According to DFT (r2SCAN), lanthanum oxyselenide in P-3m1, trigonal has a calculated least direct gap of 2.90 eV.
According to r²SCAN+U, Ca3Mn2O7 in Cmc21 has a calculated band gap of 1.58 eV. In experiments on it, the band gap is 1.29 eV (polycrystal, 295 K, diffuse reflectance).
At the DFT (r2SCAN) level, ζ′-Au$_5$Sn shows a formation energy of -0.01 eV/atom. Experimentally, it has a formation enthalpy of -34.8 kJ/mol (ζ′, hcp).
According to DFT (r2SCAN), CoSiP in Pmn2$_1$, orthorhombic has a density of 5.07 g/cm³, an energy above competing phases of 156 meV/atom, a cohesive energy of 4.57 eV/atom and a states at Fermi level of 0.26 per eV per atom.
At the DFT (r2SCAN) level, Li$_4$Cr$_2$H$_{13}$ in C2/m, monoclinic shows a magnetic moment of 0.00 μB/atom.
According to r²SCAN linear response, Ac$_2$Cu$_2$O$_5$ in P4/mbm, tetragonal has a Curie-Weiss temperature by linear response of -164 K.
At the DFT (r2SCAN) level, RhIrSb$_2$ in P2$_1$/m, monoclinic (spin-unpolarized) shows a density of 11.89 g/cm³, a cohesive energy of 4.77 eV/atom and a states at Fermi level of 0.39 per eV per atom.
At the DFT (PBE) level, CrMnAs$_2$ in Pmn2$_1$, orthorhombic shows a density of 7.18 g/cm³, an energy above competing phases of 15 meV/atom, a cohesive energy of 3.70 eV/atom and a states at Fermi level of 0.66 per eV per atom.
According to linear response in LDA, Ni$_2$Al$_2$Si in P3m1, trigonal has a largest Stoner factor of 0.37.
According to DFT (PBE), ScFe$_2$Co in R-3m, rhombohedral has a density of 6.52 g/cm³, an energy above competing phases of 41 meV/atom, a cohesive energy of 4.95 eV/atom and a states at Fermi level of 0.92 per eV per atom.
According to DFT (r2SCAN), NaBeBN$_2$ in Pbcm, orthorhombic has a density of 2.18 g/cm³, an energy above competing phases of -5 meV/atom and a cohesive energy of 5.17 eV/atom.
At the DFT (r2SCAN) level, scheelite-type rubidium perrhenate shows an electronic permittivity by r2SCAN of 2.61.
According to DFT (PBE), manganese silicide in Pm-3m, cubic has a bulk modulus of 227 GPa. Experiment gives MnSi (P213) a bulk modulus of 167 GPa (X-ray diffraction in a diamond anvil cell).
At the DFT (r2SCAN) level, nickel(III) oxide hydroxide in Fdd2, orthorhombic shows a largest atomic moment of 1.05 μB, a magnetisation of 0.40 T, a size of the spin polarisation at Fermi level of 100 % and a lead of parallel spins over the best other order of 40.1 meV per magnetic atom.
At the r²SCAN+rVV10 level, HgZn$_2$Cl$_6$ in C222, orthorhombic shows a magnetic moment of 0.00 μB/atom.
According to r²SCAN+rVV10, SrBiO$_2$Cl in Cmcm, orthorhombic has a density of 6.17 g/cm³, an energy above competing phases of -55 meV/atom and a cohesive energy of 4.57 eV/atom.
According to hybrid DFT (HSE06), β-cobalt dihydroxide has a calculated least direct gap of 3.79 eV and a density of 3.71 g/cm³. When it is measured, the density is 3.81 g/cm³ (β, C6 type).
At the hybrid DFT (HSE06) level, Cu$_2$GaSe$_2$I in I-4m2, tetragonal shows a calculated least direct gap of 1.11 eV.
At the r²SCAN+U level, ZnMnTc$_2$O$_6$ in R3, rhombohedral shows a formation energy of -1.78 eV/atom.
At the GW (G0W0 from r²SCAN) level, BaSrInTaO6 in I-4 (start: r²SCAN) shows a calculated band gap of 6.37 eV.
At the r²SCAN+U level, double perovskite strontium iron molybdenum oxide in I4/mmm, tetragonal (remark: the magnetic order is undecided) shows a largest atomic moment of 3.93 μB, a magnetisation of 0.38 T, a size of the spin polarisation at Fermi level of 100 % and a lead of parallel spins over the best other order of -66 meV per magnetic atom. Measurements on it find a saturation moment per atom of 0.3 μB (double perovskite, polycrystal, reduced by Fe/Mo antisite disorder).
According to r²SCANh, AlSbTe in C2/m has a calculated band gap of 1.85 eV.
At the hybrid DFT (HSE06) level, barium thorium oxide in Cmcm, orthorhombic shows a calculated least direct gap of 4.92 eV.
At the DFT (r2SCAN) level, VW8 in I4/mmm shows a density of 17.96 g/cm³, an energy above competing phases of -5 meV/atom, a cohesive energy of 7.65 eV/atom and a states at Fermi level of 0.35 per eV per atom.